Task: estimate the GGA-PBE result for Pb2HfTiO6 [P4/mmm].
Answer: mean atomic volume 13.5 Å³ per atom

Q: What does PBE+SOC give for Ag3Cu3In2 [Pmm2] (remark: doubtful: it includes the strain energy of another functional's geometry)?
A: The formation enthalpy is 0.11 eV atom⁻¹.

Task: estimate the DFT-LDA result for NiSb2O4 [P42/mbc] (remark: not the ground state; doubtful: it includes the strain energy of another functional's geometry).
Answer: formation enthalpy -1.27 eV atom⁻¹

Task: estimate the PET-OMAD-S (machine-learned potential) result for In3AlN4 [P3m1].
Answer: elastic stiffness coefficient c44 47.66 GPa, VRH Poisson's ratio 0.327, calculated Vickers hardness (empirical relation) 8.458 GPa, polycrystalline P-wave velocity 5.906 km s⁻¹, shear sound speed (polycrystalline) 2.998 km s⁻¹ and θ_D from the mean sound velocity 412.7 K

Task: estimate the GGA-PBE result for w-BN [P6_3mc] (-2% biaxial strain parallel to (10-10)).
Answer: lowest optical-branch frequency at the BZ center (negative for an imaginary mode) 468.5 cm-1

Task: estimate the r2SCAN+D3(BJ) result for Bi2Se [P-3m1] (+0.5% biaxial strain in the (0001) plane).
Answer: out-of-plane strain ε_⊥ for the (0001) orientation -0.508 %

Task: estimate the GGA-PBEsol result for AuCs [Pm-3m].
Answer: VRH Poisson's ratio 0.269, polycrystalline P-wave velocity 1.852 km s⁻¹, shear sound speed (polycrystalline) 1.042 km s⁻¹ and θ_D from the mean sound velocity 104.3 K
In experiments on AuCs (Pm-3m), the Debye temperature is 72 K (CsCl type, from Moessbauer data, at 1 bar, Au-197 Moessbauer).

Q: What does HSE06@PBE give for CsGaO2 [Fd-3m] (at 5 GPa)?
A: The calculated E_g is 5.21 eV.

Task: estimate the PBE+D3(BJ) result for Ag4ClI3 [P3m1] (-1% [11-20] uniaxial strain).
Answer: electron band mass 0.24 m_e

Task: estimate the GGA-PBE result for Sn2GeSiO8 [Imm2] (-1.2% biaxial strain parallel to (001)).
Answer: hole effective mass (harmonic mean over directions) 1.405 m_e, ΔE vs. the undeformed cell 3.148 meV atom⁻¹ and average of the two in-plane principal stresses (tension taken as positive) -3.607 GPa

Task: estimate the PET-OMat-S (machine-learned potential) result for Co3PdGe4 [Pm].
Answer: G_H 57.25 GPa, polycrystalline Young's modulus (Hill) 151.7 GPa, VRH Poisson's ratio 0.325, polycrystalline P-wave velocity 5.114 km s⁻¹, shear sound speed (polycrystalline) 2.603 km s⁻¹ and θ_D from the mean sound velocity 359.5 K

Q: What does PET-OMat-S (machine-learned potential) give for Ga2AsP [Cm] (ε = +2% along [001], all other strain components zero)?
A: The ΔE vs. the undeformed cell is 4.228 meV atom⁻¹ and the uniaxial tensile stress (negative in compression) is 2.944 GPa.

Q: What does rigid-ion Morse (force field) give for rutile SnO2 [P4_2/mnm] (at 5 GPa)?
A: The G_H is 120.5 GPa, the polycrystalline Young's modulus (Hill) is 309.2 GPa, the elastic stiffness coefficient c11 is 326.5 GPa, the elastic stiffness coefficient c12 is 215.7 GPa, the elastic stiffness coefficient c13 is 151.5 GPa and the elastic stiffness coefficient c33 is 449.9 GPa.
Measurements on SnO2 (P42/mnm) at ambient pressure find a shear modulus of 98 GPa (polycrystal, 293 K), a Young's modulus of 263 GPa (298 K), a C12 of 177.2 GPa (single crystal), a C13 of 156 GPa (single crystal, ultrasonic pulse superposition) and a C33 of 449.6 GPa (single crystal). Measurements on SnO2 (cassiterite (rutile structure), P42/mnm) at ambient pressure find a C11 of 261.7 GPa (298 K).

Task: estimate the GGA-PBEsol result for Cd2SeTe [P3m1].
Answer: formation enthalpy -0.45 eV atom⁻¹

Q: What does PET-MAD-S 1.6 (machine-learned potential) give for Ga2AlN2Sb [Cm] (remark: without LO-TO splitting)?
A: The ω_max(Γ) is 739 cm-1.

Q: What does GW (G0W0@PBE) give for ScGaN2 [R-3m] (+1% biaxial strain parallel to (0001))?
A: The calculated smallest direct gap is 3.841 eV.

Task: estimate the GGA-PBEsol result for gamma-Si3N4 (-0.8% biaxial strain parallel to (001)).
Answer: calculated E_g 3.29 eV
Experimentally, unstrained Si3N4 (Fd-3m) has a band gap of 5.05 eV.

Task: estimate the GGA-PBEsol result for In2Ga2N3As [Pmm2] (+1% biaxial strain parallel to (100)).
Answer: ΔE vs. the undeformed cell 1.967 meV atom⁻¹ and average of the two in-plane principal stresses (tension taken as positive) 2.005 GPa

Q: What does GFN1-xTB (tight binding) give for GeBi4Te7 [P-3m1] (at 4 GPa)?
A: The mean atomic volume is 27.5 Å³ per atom.

Task: estimate the PBE0@PBE result for Be3ZnO4 [Amm2].
Answer: calculated E_g 6.26 eV

Task: estimate the PET-MAD-S 1.6 (machine-learned potential) result for 2H-SiC.
Answer: formation enthalpy -0.33 eV atom⁻¹
In experiments on SiC (β, F-43m), the formation enthalpy is -65 kJ/mol (298.15 K).

Q: What does GFN1-xTB (tight binding) give for In4P2AsN [R3m]?
A: The mean atomic volume is 24.4 Å³ per atom.

Task: estimate the GGA-PBEsol result for Ba2Ag2PBi [P-6m2].
Answer: G_H 25.66 GPa, polycrystalline Young's modulus (Hill) 65.12 GPa, elastic stiffness coefficient c11 99.86 GPa, elastic stiffness coefficient c12 47.72 GPa, elastic stiffness coefficient c13 25.18 GPa and elastic stiffness coefficient c33 55.58 GPa

Task: estimate the MACE-MPA-0 (machine-learned potential) result for Ti2WNiSi4 [Pm].
Answer: G_H 62.56 GPa and polycrystalline Young's modulus (Hill) 168.2 GPa